First-principles data

r²SCAN run on CaLaMgSn in F-43m, cubic finished: plasma frequency ωp = 3.72 eV, vF,rms = 4.38 ×10⁵ m/s, interconnect figure of merit ρλ = 16.5 ×10⁻¹⁶ Ω m²
r²SCAN+U+rVV10 run on TlCrH2Cl8 in P-1, triclinic finished: Tl 6s orbital occupancy per atom = 1.1, centre of gravity of the occupied Tl 6s states with respect to the top of the valence band = -5.75 eV, Tl 6p orbital occupancy per atom = 1.3, Cr 3d orbital occupancy per atom = 4.5, centre of gravity of the occupied Cr 3d states with respect to the top of the valence band = -1.94 eV, H 1s orbital occupancy per atom = 0.5
r²SCAN run on GdOs2CP in Cmcm, orthorhombic finished: magnetic moment = 0.00 μ_B/atom
r²SCAN run on AlCr3VS8 in R3m, rhombohedral finished: compression modulus = 68 GPa
r²SCAN run on ZrRh in Pm-3m, cubic finished: cell volume per atom = 17.7 Å3/atom [observed: volume = 17.24 Å³/atom (diffraction)]
r²SCAN+rVV10 shifted to the HSE06 gap run on Rb4AgAuSb2 in C2/m, monoclinic finished: computed excess of the optical onset over the energy gap = 0.50 eV, direct absorption onset at α = 10 μm⁻¹ = 2.38 eV, α at 589 nm (direct transitions only) = 0.54 per μm, ideal PCE at 0.5 μm absorber thickness (direct transitions only) = 18.2 %
r²SCAN run on MgCu6Ge2 in P4/mmm, tetragonal finished: EFG tensor eigenvalue Vzz for Mg = -0.17 ×10²¹ V/m², magnesium electric field gradient (EFG) asymmetry parameter = 0.00, Mg quadrupolar coupling magnitude = 0.806 MHz, highest ν_NQR(Mg) = 0.242 MHz, EFG tensor eigenvalue Vzz for Ge = 3.78 ×10²¹ V/m², germanium electric field gradient (EFG) asymmetry parameter = 0.00
r²SCAN run on La2Au4Zn3Ge in P-4m2, tetragonal finished: 5d-projected local density of states at the Fermi level per eV per lanthanum atom = 1.20, 4f-projected local density of states at the Fermi level per eV per lanthanum atom = 0.11, 5d-projected local density of states at the Fermi level per eV per gold atom = 0.078, 3d-projected local density of states at the Fermi level per eV per zinc atom = 0.008, 4s-projected local density of states at the Fermi level per eV per germanium atom = 0.048, 4p-projected local density of states at the Fermi level per eV per germanium atom = 0.31
r²SCAN+rVV10 run on C2H3Cl3 in Pnma, orthorhombic finished: c-axis electron effective mass = 1.2 mₑ, me*[010] = 1.4 mₑ, electron effective mass along a = 2.8 mₑ
HSE run on TlMgVBr6 in C2, monoclinic finished: computed band gap Eg = 2.05 eV
HSE run on TaO(AsO4) in Pnma, orthorhombic finished: computed minimum direct band gap = 4.76 eV, computed electronic band gap Eg with SOC included = 4.70 eV, computed Eg^dir (with SOC) = 4.70 eV
r²SCAN+rVV10 run on Ba3Zn2As2P2 in C2/m, monoclinic finished: imaginary part of the interband dielectric function at 0.5 eV = 0.46, imaginary part of the interband dielectric function at 0.75 eV = 0.60, imaginary part of the interband dielectric function at 1 eV = 0.76, imaginary part of the interband dielectric function at 1.25 eV = 1.7, imaginary part of the interband dielectric function at 1.5 eV = 1.9, imaginary part of the interband dielectric function at 2 eV = 4.0
r²SCAN+rVV10 run on CsLaSiS4 in P2_1/m, monoclinic finished: energy above the convex hull = 0.0 meV atom⁻¹, cohesive energy = 4.91 eV per atom, ρ = 3.67 g/cm3 [observed: CsLaSiS4 (orthorhombic): density = 3.659 g/cm³ (single crystal, calculated from X-ray cell)]
HSE run on C32H32N2O4Zn in C2, monoclinic finished: computed band gap Eg = 2.92 eV
r²SCAN+U run on CeCoF6 in R-3m, rhombohedral finished: Néel temperature = 9.4 K, TMF = 12 K, θCW = 9.3 K, magnon bandwidth = 4.2 meV
r²SCAN run on Ra2BiIrO6 in Fm-3m, cubic finished: minimum iridium–oxygen bond distance d_min = 1.98 Å, minimum bismuth–oxygen bond distance d_min = 2.31 Å, minimum radium–oxygen bond distance d_min = 3.04 Å